HSE predicts that the (110) surface of Zr2TiCu [P4/mmm] (8.7 Å film) has a calculated bandgap energy of 0.0 eV.
Experimentally, bulk AsP (alloy, Cmce) has a band gap of 0.23 eV (FTIR absorption). HSE06+D3(BJ) predicts that a nanosheet of monoclinic AsP [No. 12] (5L) has a calculated bandgap energy of 0.0 eV.
HSE predicts that the (110) surface of tetragonal Ti3WNi2 [No. 123] (8.7 Å thick film) has a calculated bandgap energy of 0.0 eV.
v2-sregTM gives the (110) surface of tetragonal Rh2Pt [No. 139] (9.5 Å thick film) a calculated bandgap energy of 0.0 eV.
WC gives CeSbTe [P4/nmm] a calculated bandgap energy of 0.0 eV.
HSE predicts that the (100) surface of orthorhombic ZrIrP [No. 62] (16.2 Å thick film) has a calculated bandgap energy of 0.0 eV.
GGA-PBEsol predicts that the (100) surface of orthorhombic IrB [No. 63] (6.0 Å thick film) has a calculated bandgap energy of 0.0 eV.
GGA-PBEsol gives the (100) surface of monoclinic BaSr4Ca8 [No. 12] (18.9 Å thick film) a calculated bandgap energy of 0.0 eV.
r²SCAN predicts that the (110) surface of tetragonal Al2SbBi [No. 122] (8.8 Å thick film) has a calculated bandgap energy of 0.9 eV.
HSE predicts that the (100) surface of CoIn5 [I4/mcm] (10.4 Å film) has a calculated bandgap energy of 0.0 eV.
GGA-PBEsol predicts that the (010) surface of monoclinic Y3Ag2Si4 [No. 12] (6.3 Å thick film) has a calculated bandgap energy of 0.0 eV.
HSE predicts that a (100) film of Mg3Hf2TiN6 (about 13 Å thick (on the ordered crystal's own axes)) has a calculated bandgap energy of 2.0 eV.
r²SCAN gives orthorhombic Cr3MoC2 [No. 42] a calculated bandgap energy of 0.0 eV.
GGA-PBEsol predicts that the (110) surface of Sc2Ag3 [I4/mmm] (4.9 Å film) has a calculated bandgap energy of 0.0 eV.
TM predicts that the (100) surface of tetragonal LaAuN [No. 129] (3.6 Å thick film) has a calculated bandgap energy of 0.0 eV.
HISS gives the (100) surface of tetragonal ordered Ca3Ga0.5Al0.5 [No. 139] (10.5 Å thick film) a calculated bandgap energy of 0.0 eV.